Calculated properties

- 4H-ZnS, -1.5% biaxial strain in the (0001) plane: HSE06@PBE calculated lowest direct band-gap energy E_dir 3.234 eV [experiment: unstrained ZnS (4H, P63mc): band gap = 3.85 eV]
- Heusler Co2MnGa: RPBE electronic density of states near the Fermi level (within about 0.2 eV) 0.636 states/eV per atom, average Fermi velocity 1.930 10⁵ m/s, DOS spin polarization near E_F 57.44 %, largest atomic spin magnetic moment 2.741 μB [experiment: ordered moment = 3 μB (L21, for Mn)]
- Sr2TiSnO6 (Fm-3m), on the lattice of Ba2TiSnO6: vdW-DF-C09 conduction-band effective mass 0.45 m0
- Pb2Ge5Si5 (Pm): MACE-MPA-0 (machine-learned potential) lowest zone-center optical phonon frequency (negative if imaginary) 42.65 cm⁻¹
- Cu2GaAlO4 (P2/m, #10), at 7.5 GPa: PET-OMAD-S (machine-learned potential) volume 10.0 Å^3/atom
- In2AlP3 (I-4m2, #119): DFT-PBE calculated lowest direct band-gap energy E_dir 1.150 eV
- As2Se3 (C2/m), -2% biaxial strain in the (100) plane: PET-OMat-S+D3(BJ) (machine-learned potential) (remark: without LO-TO splitting) ω_max(Γ) 250 cm⁻¹
- InGaN2 (P3m1, #156): PBE0@PBE calculated lowest direct band-gap energy E_dir 1.999 eV [experiment: In0.5Ga0.5N (alloy, wurtzite, P63mc): band gap = 1.75 eV (film, 295 K, optical absorption)]
- TiCoNi3Si10 (R3m): vdW-DF (remark: doubtful: it includes the strain energy of another functional's geometry) ΔE_f -0.15 eV/atom
- SiGe3 (P-4m2, #115), +1.2% biaxial strain in the (001) plane: DFT (LDA) lowest zone-center optical phonon frequency (negative if imaginary) 89.93 cm⁻¹
- ZrSiC2 (P3m1, #156), P3m1 order with 12% unlike pairs: PET-OMat-S+D3(BJ) (machine-learned potential) volume 13.2 Å^3/atom
- NiSnCl6 (R3): DFT (LDA) volume 21.9 Å^3/atom
- Mg5Zn3S4Se4 (Cm): DFT-PBEsol direction-averaged hole mass m_h (harmonic mean) 0.513 m0
- In2Ga2P3Bi (Cm, #8): DFT-PBEsol (remark: without LO-TO splitting) ω_max(Γ) 339 cm⁻¹
- fluorite-type SiO2 (Fm-3m, #225): DFT-r2SCAN calculated lowest direct band-gap energy E_dir 2.675 eV [experiment: SiO2 (P42/mnm): optical gap = 8.75 eV (single crystal, 290 K, optical absorption threshold)]
- Cr2O3 (R-3c), -1% biaxial strain in the (0001) plane: DFT-PBEsol unit cell dimension a 4.805 Å, cell length c 13.90 Å, volumetric mass density 5.449 g/cm^3, mean nearest-neighbour (NN) spacing 1.935 Å, shortest Cr–neighbor distance in the first coordination shell 1.935 Å, longest Cr–neighbour distance in the first coordination sphere 1.998 Å [experiment: unstrained Cr2O3 (corundum, R-3c): a = 4.958 Å (298 K); unstrained Cr2O3 (hexagonal, R-3c): density = 5.2 g/cm³]
- ZrNbO4 (C2/m, #12): DFT-PBEsol electronic density of states near the Fermi level (within about 0.4 eV) 0.139 states/eV per atom
- GaSb3Se3Te3 (Cm, #8): DFT (LDA) (remark: doubtful: it includes the strain energy of another functional's geometry) ΔE_f -0.12 eV/atom
- CoRuAl (F-43m, #216): DFT-PBEsol (remark: doubtful) electronic density of states near the Fermi level (within about 0.2 eV) 0.704 states/eV per atom, DOS spin polarization near E_F -2.67 %
- TiO2 (P42/nmc), at 4 GPa: PBEsol+U (remark: doubtful) direction-averaged hole mass m_h (harmonic mean) 1.179 m0 [experiment: TiO2 (anatase, I41/amd) at ambient pressure: hole mass = 0.8 m_e]
- A15 Ta3Ge: PET-OMat-S (machine-learned potential) aggregate compressional wave velocity V_P 4.284 km s⁻¹, v_t (polycrystal) 2.134 km s⁻¹, elastic Debye temperature θ_D 275.1 K
- δ-TiCu (P4/mmm, #123), +2.4% uniaxial strain along [100]: DFT-PBEsol (remark: without LO-TO splitting) ω_max(Γ) 243 cm⁻¹
- Ag3CuAu2Sn2 (Pm, #6): vdW-DF-cx electronic density of states near the Fermi level (within about 0.2 eV) 0.269 states/eV per atom
- HfTiO4 (P21), -1% uniaxial strain along [100]: DFT-PBE strain energy E_s 0.861 meV per atom, uniaxial tensile stress (negative in compression) -2.288 GPa